Computed values

Task: estimate the vdW-DF3-opt2 result for Cd2SnS3 [C2/m] (C2/m order) (remark: doubtful: it includes the strain energy of another functional's geometry).
Answer: formation energy -0.62 eV atom⁻¹

Task: estimate the MS-B86bl result for MgRuIrSn [F-43m].
Answer: formation energy -0.29 eV atom⁻¹

Task: estimate the LDA result for calcium titanate-type magnesium aluminum oxide.
Answer: formation energy -3.37 eV atom⁻¹
Experimentally, MgAl2O4 (spinel, Fd-3m) has a formation enthalpy of -553.1 kcal/mol (298.15 K, equilibrium).

Task: estimate the HSE06+D3 result for tin tetraiodide (SnI₄) [I4̄2m].
Answer: calculated E_g (direct) 3.034 eV
Experimentally, SnI4 (Pa-3) has an optical gap of 2.6 eV (film, UV-vis absorption).

Q: What does HSE06 give for Pd₃InSn₂ [P6/mmm] (fixed Ni₃InSn₂ cell)?
A: The calculated band gap is 0.00 eV.

Q: What does r2SCAN give for Ba₂IrPtS₆ [Fm3̄m]?
A: The formation energy is -0.85 eV atom⁻¹.

Q: What does HSE12s give for CoRhNiAg [Cmm2]?
A: The calculated band gap is 0.00 eV.

Task: estimate the r2SCAN result for Sc₄CoCu₃ [P4/mmm] ((001) biaxial strain, ε = -2.4%).
Answer: V/N 16.3 Å³/atom